{"compound": "In2B3P2Sb3", "space_group": "Imm2", "method": "AM05", "volume [Å³/atom]": 21.1}
{"compound": "monteponite (CdO)", "method": "vdW-DF3-opt1", "volume [Å³/atom]": 13.0, "measured": "volume 12.94 Å³/atom (diffraction)"}
{"compound": "Ga3BN3P", "space_group": "P3m1", "method": "DFT-r2SCAN", "volume [Å³/atom]": 11.6}
{"compound": "corundum-type Ga2O3", "method": "MACE-MPA-0 (machine-learned potential)", "volume [Å³/atom]": 10.0, "measured": "Ga2O3 (C2/m): volume 10.44 Å³/atom (273 K, diffraction)"}
{"compound": "HfNbC2", "space_group": "Pmmn", "method": "DFT-r2SCAN", "volume [Å³/atom]": 11.8}
{"compound": "Mg2SeS", "space_group": "P4/mmm", "system": "3 + 3 superlattice", "method": "MS-PBEl", "volume [Å³/atom]": 19.4}
{"compound": "2H-WSe2", "system": "at 1.5 GPa", "method": "GFN1-xTB (tight binding)", "volume [Å³/atom]": 18.4, "measured": "WSe2 (P63/mmc) at ambient pressure: volume 20.15 Å³/atom (diffraction)"}
{"compound": "TaCu", "space_group": "Pnma", "method": "DFT-r2SCAN", "volume [Å³/atom]": 14.9}
{"compound": "AsPO2F6", "space_group": "P-1", "system": "at 2 GPa", "method": "PET-OMAD-S+D3(BJ) (machine-learned potential)", "volume [Å³/atom]": 12.0}
{"compound": "Ca2ZnAuN", "space_group": "P4/mmm", "method": "DFT-HSE06", "volume [Å³/atom]": 19.3}
{"compound": "Mg3ZnO4", "space_group": "I-42m", "method": "DFT-r2SCAN", "volume [Å³/atom]": 11.8}
{"compound": "CdMg4S4Se", "space_group": "I-4m2", "method": "DFT-r2SCAN", "volume [Å³/atom]": 23.9}
{"compound": "Cr3N", "space_group": "P6322", "method": "DFT-HSE06", "volume [Å³/atom]": 9.7}
{"compound": "Si2SeS2", "space_group": "Cc", "method": "MACE-MPA-0 (machine-learned potential)", "volume [Å³/atom]": 31.1}
{"compound": "BeHg4S5", "space_group": "I-4", "method": "MS1", "volume [Å³/atom]": 23.2}
{"compound": "LaTaSbO", "space_group": "P4/nmm", "method": "DFT-r2SCAN", "volume [Å³/atom]": 21.5}